| Formula | Space group | Case | Functional | Remark | Result | experiment |
|---|---|---|---|---|---|---|
| hexagonal SnTe$_2$ | P6$_3$mc | - | HSE | - | density of states within about 0.2 eV of the Fermi energy 0.219 states/eV per atom | - |
| Ru3Co3Ni2 | Immm | on the lattice of Fe3Co3Ni2 | HSE | - | net magnetization 1.73 μB/atom | - |
| MgC2 | P42/mnm | +3% biaxial strain in the (100) plane, other dimensions held | r²SCANh | - | calculated lowest direct bandgap 4.088 eV | - |
| KH2PO3S | Cm | - | PET-OMat-S (machine-learned potential) | - | atomic volume 15.1 Å^3/atom | volume = 14.40 Å³/atom (293 K, diffraction) |
| trigonal In$_6$Te$_2$Se$_3$S | P3m1 | - | r²SCAN+D3(BJ) | - | compression modulus 26 GPa | - |
| rhombohedral In$_4$Te$_2$SeS | R3m | +1.5% isotropic strain within the (0001) plane | vdW-DF3-opt1 | - | atomic volume 31.6 Å^3/atom | - |
| monoclinic In$_2$Au$_6$Ag | C2/m | - | GGA-PBEsol | - | E$_f$ -0.14 eV per atom | - |
| Be2Zn3S4Te | R3m | - | GGA-PBEsol | - | CBM effective mass 0.21 m0 | - |
| tetragonal TaNaF$_6$ | P4$_2$/mcm | - | r²SCANh | - | calculated VBM–CBM gap 7.98 eV | - |
| trigonal NbSi$_2$O$_6$ | P$\bar{3}$1m | uniaxially strained by +1.5% along [0001] | r²SCAN | - | density of states within about 0.2 eV of the Fermi energy 0.659 states/eV per atom; strain energy 2.088 meV atom⁻¹; uniaxial normal stress (compression negative) 4.944 GPa | - |
| cubic Ne | Fm$\bar{3}$m | - | MN15-L | - | calculated lowest direct bandgap 10.67 eV | Ne (Fm-3m): band gap = 21.58 eV (at an unstated temperature, by optical transmission, on a film) |
| rhombohedral SnGe$_{11}$Si$_2$ | R3m | external pressure of 6 GPa | HSE | - | calculated lowest direct bandgap 0.584 eV | - |
| Pd2AuMg | P42/mmc | +1.5% uniaxial strain along [110], other dimensions held | GGA-PBEsol | - | density of states within about 0.4 eV of the Fermi energy 0.305 states/eV per atom; strain energy 2.525 meV atom⁻¹; uniaxial normal stress (compression negative) 3.506 GPa | - |
| monoclinic CsHS | P2$_1$/m | - | vdW-DF2 | - | atomic volume 32.4 Å^3/atom | - |
| tetragonal Zn$_2$Ru$_4$VNb | P4/mmm | uniaxially strained by -0.5% along [110] | r²SCAN | - | atomic volume 14.0 Å^3/atom | - |
| trigonal In$_2$Mg$_2$Se$_3$Te$_2$ | P$\bar{3}$m1 | - | r²SCAN | - | hole effective mass m$_h$* harmonically averaged over directions 0.362 m0 | - |
| trigonal Ti$_3$SSe$_3$Te$_2$ | P3m1 | - | rev-vdW-DF2 | - | atomic volume 22.8 Å^3/atom | - |
| rhombohedral CuPd | R$\bar{3}$m | external pressure of 3 GPa | rSCAN | - | atomic volume 13.2 Å^3/atom | CuPd (Pm-3m) at ambient pressure: volume = 13.34 Å³/atom (diffraction) |
| theta-Al2Cu | I4/mcm | +2.4% biaxial strain in the (100) plane | SevenNet-0 (machine-learned potential) | - | strain energy 2.626 meV atom⁻¹; mean in-plane stress σ$_∥$ (positive = tensile) 1.083 GPa | - |
| PbTiAs2O8 | C2/m | +4.5% biaxial strain in the (010) plane, other dimensions held | HSE06+BSE | - | binding energy of the lowest zero-momentum exciton 0.994 eV; refractive index n at 589 nm with electron-hole interaction 2.120 | - |
| hexagonal Cu$_6$HfY$_2$ | P6/mmm | - | MN15-L | - | density of states within about 0.2 eV of the Fermi energy 0.716 states/eV per atom | - |
| tetragonal AlPt$_2$Pd | P4/mmm | - | OFR2 | - | calculated VBM–CBM gap 0.00 eV | - |
| trigonal Sn$_4$S$_2$Se$_5$Te | P3m1 | - | r²SCAN+D3(BJ) | - | atomic volume 26.2 Å^3/atom | - |
| monoclinic TaPtF$_6$ | C2/m | - | r²SCAN+rVV10 | - | unit-cell parameter a 8.102 Å; length of lattice vector b 6.051 Å; length of lattice vector c 4.920 Å; density 7.079 g cm⁻³; avg. NN distance r$_{NN}$ 1.949 Å; interaxial angle β in the conventional cell 107.6 ° | - |
| trigonal Ni$_2$Co$_5$Si$_2$Ge$_2$ | P3m1 | - | GGA-PBEsol | - | net magnetization 0.03 μB/atom | - |
| tetragonal Hg$_2$Pd$_5$Mg | I4/mmm | - | PET-MAD-S 1.6 (machine-learned potential) | - | atomic volume 16.5 Å^3/atom | - |
| tetragonal Ni$_{15}$Fe$_4$Mn | P4/mmm | - | MEAM (force field) | - | C$_{44}$ 105.7 GPa; Hill-averaged Poisson ratio 0.290; v$_L$ (polycrystal) 5.943 km s⁻¹; isotropic aggregate V$_S$ 3.232 km s⁻¹; Debye temperature from elastic constants 479.2 K | - |
| trigonal AlIn$_2$N$_2$As | P3m1 | -1% isotropic strain within the (0001) plane | PET-OMat-S (machine-learned potential) | - | atomic volume 17.8 Å^3/atom | - |
| rhombohedral Al$_3$CrNi$_2$O$_8$ | R$\bar{3}$m | - | rigid-ion Morse (force field) | - | compression modulus 214 GPa | - |
| ilmenite-type ZnGeO$_3$ | R$\bar{3}$ | - | GGA-PBEsol | - | calculated lowest direct bandgap 2.482 eV | - |
| V2Pd3Au3 | Fmmm | - | WC | doubtful: it includes the strain energy of another functional's geometry | E$_f$ -0.10 eV per atom | - |
| tetragonal TaHfK$_2$O$_6$ | I4/mmm | - | PET-OMAD-S (machine-learned potential) | - | atomic volume 13.4 Å^3/atom | - |